r²SCAN predicts that CrFeSb [F-43m] has a number of 3d electrons per chromium atom in filled states of 5.0, an E$_F$-referenced center of mass of the occupied Cr 3d partial DOS of -2.23 eV, a number of 3d electrons per iron atom in filled states of 6.8, an E$_F$-referenced center of mass of the occupied Fe 3d partial DOS of -3.08 eV, a number of 5s electrons per antimony atom in filled states of 1.6 and an E$_F$-referenced center of mass of the occupied Sb 5s partial DOS of -10.26 eV. r²SCAN predicts that Ca2Zn4Ga3Al [P-4m2] has an optical reflectivity R at 450 nm of 52 %, an optical reflectivity R at 550 nm of 55 %, an optical reflectivity R at 633 nm of 54 % and an optical reflectivity R at 650 nm of 52 %. HSE predicts that Am$_3$YN$_4$ [Cmmm] has a theoretical bandgap of 0.00 eV. r²SCAN gives Cu$_3$Ti$_4$Y$_2$N$_3$ [C2/c] a formation energy from the elements of -1.06 eV atom⁻¹. r2SCAN+U predicts that WHfScO$_6$ [P4$_2$nm] has a distance to the convex hull of 33 meV per atom and a mass per unit volume of 7.75 g/cm³. r2SCAN+U predicts that MoMn$_2$CaBa$_4$O$_{12}$ [R3m] has a CBM effective mass of 8.30 m₀. r²SCAN predicts that Pt$_2$NbTi [P4/mmm] has an average volume per atom of 15.8 A^3/atom. r2SCAN+U gives UP2O7 [P1, triclinic] an effective mass of electrons (38° from the normal to the a–c plane) of 35 m₀ and an effective mass m$_n$* for electrons 51° away from the c axis of 46 m₀. r2SCAN+rVV10 gives Ag$_2$CuSe$_2$O$_6$ [C2/m] a hole effective mass along b of 2.4 m₀ and a m$_h$* (18° from a) of 37 m₀. r²SCAN gives YbZn2P2 [P-3m1] a plasma frequency of 1.10 eV, an RMS Fermi velocity of 2.51 ×10⁵ m/s, a ρ·λ of 128 ×10⁻¹⁶ Ω m², a min. plasma freq. of 0.59 eV, a maximum plasma frequency of 1.28 eV and a resistivity scaling figure of merit ρλ for the best axis of 101 ×10⁻¹⁶ Ω m². r2SCAN+U predicts that W$_2$Fe$_3$Ba$_5$O$_{15}$ [C2/m] has a formation energy from the elements of -2.62 eV atom⁻¹. r²SCAN predicts that SrTaRuAs2 [I-4m2] has an interband ε$_2$ at 3 eV of 11 and an interband ε$_2$ at 5 eV of 7.7. r2SCAN+U predicts that PtMnO$_4$ [P2$_1$/c] has a bulk modulus of 233 GPa. r²SCAN gives ZrMgY$_2$O$_6$ [P2$_1$/c] a m$_h$ at 3° to the (001) plane normal of 1.2 m₀, a hole effective mass along b of 6.1 m₀ and a m$_h$* (3° from a) of 10 m₀. r²SCAN predicts that L12 ScPt3 [Pm-3m] has a formation energy from the elements of -1.12 eV atom⁻¹. When it is measured, the formation enthalpy is -380 kJ/mol. r2SCAN shifted to the HSE06 gap predicts that WTiZnBa$_3$O$_9$ [P6$_3$mc] has a long-wavelength refractive index of 2.09, an ε$_∞$ of 4.38, a refractive index n (λ = 589 nm) of 2.14, a birefringence Δn at long wavelengths of 0.012, a birefringence Δn at 589 nm of 0.012 and an Abbe number V$_d$ of 29.